First-principles data

GGA-PBE gives a 2D sheet of ordered Hf0.5Zr0.5Se2 (in-plane uniaxial ε = +2.4%, ⊥ shortest lattice translation, other dimensions kept constant) an electron affinity of 5.0 eV.
As measured, Ti3Ni4 (R-3) has a = 11.177, c = 5.058 Å (293 K, diffraction). r²SCAN predicts that Ti3Ni4 (R-3) has a cell parameter a of 11.16 Å, a c lattice constant of 5.010 Å, a density of 6.976 g/cm³, a mean nearest-neighbour (NN) spacing of 2.432 Å, a shortest bond length from Ti to its first coordination sphere of 2.420 Å and a longest Ti–X distance (X = first-shell neighbor) of 2.904 Å.
r²SCAN gives Ta2Nb3P5 (Immm) a density of states N(E) averaged over approximately EF ± 0.2 eV of 0.624 states/eV per atom.
GGA-PBE predicts that Nd3Fe4Ni9B2 (P6/mmm) has a cell parameter a of 5.093 Å and a c lattice constant of 10.89 Å.
HSE06@PBE gives SnSi2C3 (I-4m2) a theoretical Eg^dir of 2.637 eV.
PET-MAD-S 1.6 (machine-learned potential) gives NbTi3Si4 (Pmmm) (+1.5% biaxial strain in the (100) plane) a volume per atom of 15 Å^3/atom.
Vashishta (force field) gives SiO2 (P212121) (-0.75% biaxial strain in the (100) plane) an E_strained − E_unstrained of 0.366 meV/atom and a mean biaxial stress (tension positive) of -0.561 GPa.
MACE-MPA-0 (machine-learned potential) gives AlGaO3 (No. 167) a volume per atom of 9 Å^3/atom.
Experimentally, unstrained Fe2MnSi (Fm-3m) has a volume of 10.92 Å³/atom (diffraction). CHGNet 0.3.0 (machine-learned potential) gives Fe2MnSi (No. 166) (-2% equibiaxial strain in (11-20)) a volume per atom of 11 Å^3/atom.
PET-MAD-S 1.6 (machine-learned potential) gives GeScBiTe4 (I-4m2) (+2% uniaxial strain along [001]) a volume per atom of 33 Å^3/atom.
GGA-PBEsol gives rock-salt CNb a density of states N(E) averaged over approximately EF ± 0.2 eV of 0.362 states/eV per atom and an avg. Fermi velocity vF of 8.169 10⁵ m/s.
GGA-PBEsol predicts that AgGePd2 (No. 225) (lattice parameters set to LiPd2Ge values) has a density of states N(E) averaged over approximately EF ± 0.2 eV of 0.385 states/eV per atom and an avg. Fermi velocity vF of 8.669 10⁵ m/s.
In experiments on unstrained GaN (zincblende, F-43m), the band gap is 3.3 eV (0 K). GW (G0W0@PBE) gives zinc-blende GaN (F-43m) (+1.2% biaxial strain in the (110) plane) a theoretical Eg of 2.7 eV.
GGA-PBEsol gives H4NiZn2 (No. 65) a volume per atom of 8 Å^3/atom.
PBE0@PBE predicts that O6Si2Zr (No. 21) has a theoretical Eg^dir of 7.778 eV.
r²SCAN gives omeiite (As2Os) (No. 58) an elastic-constant Debye temperature TD of 447.2 K.
GGA-PBE gives Ge2Si2SrZr (No. 44) a density of 4.879 g/cm³, a mean nearest-neighbour (NN) spacing of 2.611 Å, a cell parameter a of 3.842 Å, a unit cell dimension b of 3.903 Å and a mean distance d_avg of the 16 nearest atoms from the Sr site of 3.522 Å.
GGA-PBEsol gives WGeSi (I4mm) (+2.25% shear strain between [100] and [001]) a density of states N(E) averaged over approximately EF ± 0.2 eV of 0.166 states/eV per atom, an avg. Fermi velocity vF of 4.928 10⁵ m/s, an E_strained − E_unstrained of 4.123 meV/atom and a shear stress component of 4.124 GPa.
MACE-MPA-0+D3(BJ) (machine-learned potential) gives ordered YIn0.5Ga0.5S3 (No. 187) (remark: without LO-TO splitting) a highest optical phonon frequency at Γ of 361 cm⁻¹.
GGA-PBE predicts that Cs4PbCl6 (R-3c) (-0.8% biaxial strain in the (11-20) plane) has a strain perpendicular to the (11-20) plane of 0.737 %.
GGA-PBEsol predicts that Se3W (No. 221) has a volume per atom of 29 Å^3/atom.
revTPSS predicts that C2/c FeO3Si clinopyroxene (ferromagnetic (001) planes stacked antiferromagnetically) (remark: doubtful: it includes the strain energy of another functional's geometry) has a ΔE relative to the FM-initialized calculation of 101.8 meV per Fe atom.
GGA-PBE predicts that AsFeInS (No. 129) has a magnetic moment per atom of 0.8 Bohr magnetons per atom.
GGA-PBEsol predicts that BiO6Sc2Ti (No. 146) (lattice parameters set to TiBiFe2O6 values) has a magnetic moment per atom of 0.1 Bohr magnetons per atom.